Computed values

We ran DFT-r2SCAN on Mo [P4132] (no spin) and found that its volume per atom is 16.1 Å3/atom. Measurements on Mo (Im-3m) find a volume of 15.57 Å³/atom (diffraction).

When Cu2ZnGeS4 [P-42m] is calculated with DFT-r2SCAN, the volume per atom is 18.5 Å3/atom.

We ran DFT-r2SCAN on Ba3MgO4 [P-6m2] and found that its net magnetic moment μ is 0.00 Bohr magnetons per atom.

When Ca3O2 [Fddd] is calculated with DFT-r2SCAN, the enthalpy of formation is -2.44 eV atom⁻¹.

We ran DFT-r2SCAN on TbTiTaN4 [Cmc2_1] and found that its ρ is 9.20 g/cm^3, its energy above the convex hull of competing phases is 4 meV per atom and its total density of states (TDOS) at EF is 0.02 per eV per atom.

When ScSn2Bi3 [Pbam] is calculated with r2SCAN+rVV10, the volume per atom is 29.1 Å3/atom.

We ran r2SCAN+U on CuHgO2 [P4_12_12] and found that its enthalpy of formation is -0.59 eV atom⁻¹.

We ran r2SCAN+rVV10 on Au3SbSe4 [C2/m] (no spin) and found that its ρ is 8.67 g/cm^3 and its cohesive energy is 3.23 eV atom⁻¹.

When CoPd5Bi4Se4 [C2] is calculated with DFT-r2SCAN, the volume per atom is 21.9 Å3/atom.

When Nb12WMn3 [Fm-3] is calculated with DFT-r2SCAN, the volume per atom is 17.4 Å3/atom.

When Ba2Cu2Se3 [P2_1/m] is calculated with DFT-r2SCAN, the volume per atom is 26.4 Å3/atom.

We ran DFT-PBEsol on Nb3Mn3GeSiB [P-6] and found that its ρ is 8.01 g/cm^3, its energy above the convex hull of competing phases is 8 meV per atom and its total density of states (TDOS) at EF is 0.42 per eV per atom.